Computed values

Compound	Symmetry	Case	Functional	Remark	Result	observed
AlNbO4	P21/c	-	PBEsol	-	atomic volume 9.4 Å³/atom	-
ZrGe3O8	P2/m	with the lattice vectors of ZrTi3O8	PBEsol	-	calculated band gap 0.88 eV	-
BN	-	sheet	PBEsol	-	ionization potential (IP) 5.89 eV	-
LiAlO2	P3m1	-	optB88-vdW	-	enthalpy of formation -2.81 eV atom⁻¹	LiAlO2 (P41212): formation enthalpy = -1190 kJ/mol (298 K, Kubaschewski's thermochemical tables)
CoNiGe2	Pmc21	+2.25% shear, axes [100] and [010]	MACE-MPA-0 (machine-learned potential)	-	strain energy Es 1.914 meV per atom; shear stress component 2.017 GPa	-
WMo3S7Se	P3m1	+2% isotropic strain within the (0001) plane	vdW-DF-C09	doubtful: the gap is so narrow that the bands may be inverted	hole conductivity effective mass (directional harmonic mean) 0.740 m0	-
Al2HfCN2	I4/mmm	-	AM05	doubtful: it includes the strain energy of another functional's geometry	enthalpy of formation -1.09 eV atom⁻¹	-
AlB3N3P	Pmm2	-	SCAN	doubtful	CBM effective mass 0.56 m0	-
LaGa2	P6/mmm	+0.75% biaxial strain in the (0001) plane	PET-OMat-S (machine-learned potential)	-	strain energy Es 1.160 meV per atom; half-trace of the in-plane stress tensor (compression negative) 1.026 GPa	-
Mg3P2	P-3m1	+1% biaxial strain in the (0001) plane	GW (G0W0@LDA)	-	calculated band gap 1.92 eV	unstrained Mg3P2 (Ia-3): band gap = 1.6 eV (approximate value)
Li4Cu2GeSb	P-4m2	+1.2% isotropic strain within the (100) plane	PBEsol	-	density of states N(E) averaged over approximately EF ± 0.2 eV 0.211 states/eV per atom	-
AuCuSn2	Imm2	-1% isotropic strain within the (010) plane	PBEsol	-	density of states N(E) averaged over approximately EF ± 0.4 eV 0.344 states/eV per atom; strain energy Es 1.967 meV per atom; half-trace of the in-plane stress tensor (compression negative) -1.617 GPa	-
WTaO4	P-421m	-	PBE	-	enthalpy of formation -2.21 eV atom⁻¹	-
Y3AlO6	R3	uniaxial strain ∥ [11-20]: -3.6%, transverse dimensions constant	HSE06@PBE	-	calculated band gap 6.62 eV	-
Hg4SeTe2S	Aem2	-	PBEsol	-	energy relative to the Pm ordering with 46% unlike pairs -0.718 meV per atom	-
BaCaZr2O6	Amm2	-	LDA	doubtful	hole conductivity effective mass (directional harmonic mean) 1.797 m0	-